Calculated properties

Within r2SCAN, tetragonal Ni3AgIn5 (space group I-4m2) (at the lattice parameters of Au3AgIn5) is found to have a density of states within about 0.2 eV of the Fermi energy of 0.593 states/eV per atom. Within HSE06, monoclinic Hf5S2Se8 (space group C2/m) is found to have a theoretical energy gap of 1.21 eV. When HfS0.4Se1.6 (alloy, CdI2-type layered hexagonal, P-3m1) is measured, the band gap is 1.35 eV (300 K, optical absorption). Within PET-MAD-S 1.6 (machine-learned potential), Sn3S4Te2 (space group P-3m1) (remark: doubtful: it includes the strain energy of another functional's geometry) is found to have a ΔH_f of -0.32 eV atom⁻¹. Within PBEsol, tetragonal La2Pt2CuAuZn4 (space group P-4m2) ([110] axis strained uniaxially by +2.25%) is found to have an atomic volume of 18.9 Å³ per atom. orthorhombic MoPdPt (space group Cmmm) was studied in r2SCAN+SOC, where its density of states within about 0.2 eV of the Fermi energy equals 0.731 states/eV per atom. monoclinic Ag2MgSnSTe3 (space group Cc) (at the lattice parameters of Ag2CdSnSTe3) was studied in PBEsol, where its Hill shear modulus equals 13.17 GPa, its E_VRH equals 35.72 GPa, its Poisson's ratio (Voigt–Reuss–Hill average) equals 0.356, its longitudinal sound speed in the polycrystalline material equals 3.330 km s⁻¹, its transverse acoustic velocity v_T in polycrystalline form equals 1.575 km s⁻¹ and its Debye temperature (elastic) equals 169.3 K. Zr3Pt2NiGe3 (space group P3m1) was studied in PBEsol, where its min. optical phonon freq. at Γ (imag. as negative) equals 70.79 1/cm. orthorhombic MnAl6 ([001]–[100] shear strain: +2.4%) was studied in HISS, where its theoretical energy gap equals 0.00 eV. In the lab, unstrained MnAl6 (Cmcm) shows a band gap of 0 eV (metallic, no gap). rhombohedral Mg2Cd2S3Se (space group R3m) was studied in PBEsol, where its hole effective mass (harmonic mean over directions) equals 0.442 m₀, its Hill shear modulus equals 17.12 GPa, its E_VRH equals 46.69 GPa, its elastic stiffness c11 equals 86.18 GPa and its elastic stiffness c12 equals 45.71 GPa. Within r2SCAN, CsNaCd2P2 (space group P4mm) is found to have an atomic volume of 28.1 Å³ per atom. orthorhombic KHg2Cl5 (space group Immm) was studied in HSE06, where its m_e* equals 0.33 m₀. Within PBEsol, orthorhombic MgCd4Zn2Te7 (space group Imm2) ([100] axis strained uniaxially by +1%) is found to have an atomic volume of 32.3 Å³ per atom.